First-principles data

[HSE12] orthorhombic Cu2GaNi2Zr (space group Imm2), (001) biaxial strain, ε = -0.5%: density of states within about 0.2 eV of the Fermi energy = 0.431 states/eV per atom, energy difference ΔE with respect to the unstrained lattice = 0.342 meV per atom, average in-plane stress (σxx + σyy)/2 (tensile > 0) = -0.989 GPa
[HSE06] tetragonal CuPt8 (space group I4/mmm): density of states within about 0.2 eV of the Fermi energy = 0.689 states/eV per atom
[r2SCAN-L] orthorhombic AlSe4W (space group Cmmm): density of states within about 0.2 eV of the Fermi energy = 0.688 states/eV per atom
[PBEsol] orthorhombic CuLiTi4 (space group Cmmm): density of states within about 0.2 eV of the Fermi energy = 0.728 states/eV per atom, modulus of rigidity (Hill average) = 41.54 GPa, E_VRH = 109.4 GPa, Hill-averaged Poisson ratio = 0.316, speed of sound (longitudinal, polycrystalline) = 5.706 km s⁻¹, transverse acoustic velocity vT in polycrystalline form = 2.957 km s⁻¹
[vdW-DF-cx] Hf2VS2Se4 (space group P3m1), on the lattice of Hf2ZrS2Se4: density of states within about 0.2 eV of the Fermi energy = 0.454 states/eV per atom, spin polarization P close to the Fermi level = 83.67 %, largest atomic spin magnetic moment = 1.480 Bohr magnetons
[MN12-SX] MgScPt (space group Cmcm): density of states within about 0.2 eV of the Fermi energy = 0.466 states/eV per atom
[r2SCAN-L] orthorhombic Cu2GeSe3: density of states within about 0.2 eV of the Fermi energy = 0.143 states/eV per atom
[optB88-vdW] tetragonal AlBaGaSn2 (space group I-4m2): density of states within about 0.2 eV of the Fermi energy = 0.432 states/eV per atom
[rVV10+SOC] trigonal S5TeTi2W (space group P3m1), at the lattice parameters of WMo2S5Te: density of states within about 0.2 eV of the Fermi energy = 0.558 states/eV per atom, largest atomic spin magnetic moment = 0.384 Bohr magnetons, highest atom-resolved orbital moment mL in absolute value = 0.038 Bohr magnetons
[WC] orthorhombic AuCaLaPd (space group Amm2): density of states within about 0.2 eV of the Fermi energy = 0.665 states/eV per atom, mean carrier speed at the Fermi energy = 4.268 10⁵ m/s
[MS-PBEl] beta1-AlCu3 (space group Fm-3m), +1.5% uniaxial deformation along [111]: density of states within about 0.2 eV of the Fermi energy = 0.264 states/eV per atom, mean carrier speed at the Fermi energy = 11.88 10⁵ m/s, energy difference ΔE with respect to the unstrained lattice = 1.605 meV per atom, uniaxial tensile stress (negative in compression) = 4.278 GPa
[LDA] CoNi3Pt2 (space group P3m1): density of states within about 0.2 eV of the Fermi energy = 1.520 states/eV per atom, spin polarization P close to the Fermi level = -60.92 %, largest atomic spin magnetic moment = 1.716 Bohr magnetons
[WC] tetragonal Al3MgRu2 (space group P4/mmm): density of states within about 0.2 eV of the Fermi energy = 0.234 states/eV per atom
[r²SCAN] MgPdAu6 (space group I4/mmm): density of states within about 0.2 eV of the Fermi energy = 0.290 states/eV per atom
[r2SCAN+SOC] trigonal LaSc (space group P-3m1): density of states within about 0.2 eV of the Fermi energy = 1.502 states/eV per atom, mean carrier speed at the Fermi energy = 2.132 10⁵ m/s
[r²SCAN] orthorhombic BaCaMg (space group Imma): density of states within about 0.2 eV of the Fermi energy = 1.127 states/eV per atom, ħω_p (directional average) = 2.505 eV, product of resistivity and electron mean free path, averaged over directions = 26.83 10⁻¹⁶ Ω m²
[r²SCAN] tetragonal CuSb4Sn2Zn (space group I-4), at a pressure of 4.5 GPa: density of states within about 0.2 eV of the Fermi energy = 0.299 states/eV per atom
[HSE06] Ti3In (space group I4/mmm), +2% uniaxial strain along [001]: density of states within about 0.2 eV of the Fermi energy = 0.536 states/eV per atom, mean carrier speed at the Fermi energy = 4.066 10⁵ m/s, energy difference ΔE with respect to the unstrained lattice = 3.891 meV per atom, uniaxial tensile stress (negative in compression) = 3.640 GPa
[LDA] In2GaN2As (space group P3m1): density of states within about 0.2 eV of the Fermi energy = 0.206 states/eV per atom
[HISS] orthorhombic NiPtSr (space group Imma): density of states within about 0.2 eV of the Fermi energy = 0.362 states/eV per atom
[TASK] monoclinic AgF2 (space group P2_1/c): density of states within about 0.2 eV of the Fermi energy = 0.407 states/eV per atom
[r²SCAN] tetragonal Al2IrNb (space group P4/mmm): density of states within about 0.2 eV of the Fermi energy = 0.260 states/eV per atom, mean carrier speed at the Fermi energy = 6.741 10⁵ m/s, modulus of rigidity (Hill average) = 103.2 GPa, E_VRH = 262.1 GPa, elastic stiffness c11 = 362.3 GPa, elastic stiffness c12 = 96.76 GPa
[LDA] D019 Fe3Sn (space group P6_3/mmc), (0001) biaxial strain, ε = +2.4%: density of states within about 0.2 eV of the Fermi energy = 0.977 states/eV per atom, spin polarization P close to the Fermi level = -28.35 %, largest atomic spin magnetic moment = 2.042 Bohr magnetons, energy difference ΔE with respect to the unstrained lattice = 12.25 meV per atom, average in-plane stress (σxx + σyy)/2 (tensile > 0) = 5.769 GPa [experiment: unstrained Fe3Sn (P63/mmc): ordered moment = 2.2 μB (for Fe, saturation magnetisation)]
[HSE06] tetragonal AgRh2Ru (space group P4/mmm): density of states within about 0.2 eV of the Fermi energy = 0.681 states/eV per atom, mean carrier speed at the Fermi energy = 5.984 10⁵ m/s
[HSE06] orthorhombic Al5Ru3 (space group Pmm2): density of states within about 0.2 eV of the Fermi energy = 0.487 states/eV per atom
[LDA] trigonal C4MoSiV2 (space group P3m1), (0001) biaxial strain, ε = -1.5%: density of states within about 0.2 eV of the Fermi energy = 0.517 states/eV per atom, energy difference ΔE with respect to the unstrained lattice = 4.366 meV per atom, average in-plane stress (σxx + σyy)/2 (tensile > 0) = -4.072 GPa
[rVV10] trigonal MoNbS3Se (space group P3m1): density of states within about 0.2 eV of the Fermi energy = 0.526 states/eV per atom, modulus of rigidity (Hill average) = 27.08 GPa, E_VRH = 69.58 GPa, elastic stiffness c11 = 172.8 GPa, elastic stiffness c12 = 54.31 GPa, elastic stiffness c13 = 12.80 GPa
[r²SCAN] tetragonal Tl2Zn (space group I4/mcm), at the lattice parameters of ZnIn2: density of states within about 0.2 eV of the Fermi energy = 0.361 states/eV per atom
[LDA] TaNb3C4 (space group Pm-3m): density of states within about 0.2 eV of the Fermi energy = 0.349 states/eV per atom, modulus of rigidity (Hill average) = 216.0 GPa, E_VRH = 535.0 GPa, elastic stiffness c11 = 722.7 GPa, elastic stiffness c12 = 149.4 GPa, elastic stiffness c44 = 178.6 GPa
[r2SCAN+SOC] tetragonal PtTiZr (space group P4/nmm): density of states within about 0.2 eV of the Fermi energy = 0.576 states/eV per atom
[WC] orthorhombic TaV2W3 (space group Amm2): density of states within about 0.2 eV of the Fermi energy = 0.832 states/eV per atom
[PBEsol] cubic Cu2LaMg (space group Fm-3m), (111) plane strained biaxially by +3.6%, remaining dimensions unchanged: density of states within about 0.2 eV of the Fermi energy = 0.778 states/eV per atom, mean carrier speed at the Fermi energy = 4.034 10⁵ m/s, average in-plane stress (σxx + σyy)/2 (tensile > 0) = 4.057 GPa